Calculated properties

Formula; Space group; Theory; Result; experiment
double perovskite Cs₂AgAsBr₆; -; HSE; computed minimum direct energy gap 2.64 eV; -
CaIn2P2; P63/mmc; HSE; computed minimum direct energy gap 1.26 eV; -
Ge₃N₄; I-43d; HSE; computed minimum direct energy gap 3.46 eV; -
MgI₂; Fd-3m; HSE; computed minimum direct energy gap 4.22 eV; -
RbInO₂; R-3m; HSE; computed minimum direct energy gap 3.80 eV; -
NaCaP; Pnma; HSE; computed minimum direct energy gap 2.34 eV; -
RbFeF₅; Immm; r²SCAN+U; computed minimum direct energy gap 1.99 eV; -
vacancy-ordered double perovskite Rb₂MoBr₆; -; r²SCAN+U+rVV10; computed minimum direct energy gap 0.89 eV; -
high-temperature BaSiO₃; -; HSE; "computed minimum direct energy gap 6.48 eV; mass density 4.38 g/cm^3; decomposition energy (negative if stable) 23 meV atom⁻¹"; density = 4.4 g/cm³
TaOCl₂; C2/m; HSE; computed minimum direct energy gap 1.91 eV; -
hexagonal Be₃N₂; -; r²SCANh; "computed minimum direct energy gap 6.23 eV; mass density 2.71 g/cm^3; decomposition energy (negative if stable) 32 meV atom⁻¹"; "density = 2.71 g/cm³ (β, hexagonal, theoretical (X-ray) density); Be3N2 (Ia-3): band gap = 3.8 eV (film, ellipsometry)"
NiMnP₂O₇; C2; r²SCAN+U; computed minimum direct energy gap 3.54 eV; -
LuOCl; C2/m; HSE; computed minimum direct energy gap 6.13 eV; -
delafossite CuGaO₂; R-3m; HSE; computed minimum direct energy gap 3.88 eV; CuGaO2 (Pna21): optical gap = 1.47 eV (at an unstated temperature, by diffuse reflectance, on a powder)
MgI₂O₈; P-1; r²SCAN; computed minimum direct energy gap 1.64 eV; -
NbNCl2; Cmcm; r²SCAN+U+rVV10; computed minimum direct energy gap 1.57 eV; -
Rb₂PdI₂Br₄; I4/mmm; HSE; computed minimum direct energy gap 1.32 eV; -
AuO2; P2/m; r²SCAN; computed minimum direct energy gap 0.40 eV; -
Tl2AgTaTe4; I-42m; HSE; computed minimum direct energy gap 1.20 eV; -
BaMg₂Br₆; P-31m; HSE; computed minimum direct energy gap 5.69 eV; -
AgCuF4; P21/c; HSE; computed minimum direct energy gap 2.79 eV; -
BaMnFeOSe₂; P2₁/m; HSE; computed minimum direct energy gap 3.08 eV; -
HgPtF6; R-3; HSE; computed minimum direct energy gap 3.33 eV; -
KMn₂Cd₂P₃; R-3m; r²SCAN+rVV10; computed minimum direct energy gap 1.42 eV; -
LiC₃I; P3; HSE; computed minimum direct energy gap 0.06 eV; -
arsenopyrite-type RuSbTe; P2₁/c; HSE; computed minimum direct energy gap 1.57 eV; band gap = 0.5 eV
Li₄SiO₄; C2; HSE; computed minimum direct energy gap 7.36 eV; -
Tl3Ag(SeO3)2; P-3m1; HSE; computed minimum direct energy gap 4.10 eV; -
TlSrIO₆; P-6c2; HSE; computed minimum direct energy gap 3.25 eV; -
RbAgTe; Pmma; HSE; computed minimum direct energy gap 2.02 eV; -
Ni₃Fe₂TcO₈; R-3m; r²SCAN; computed minimum direct energy gap 1.55 eV; -
TlAlMo₂O₈; P-3m1; HSE; computed minimum direct energy gap 5.32 eV; -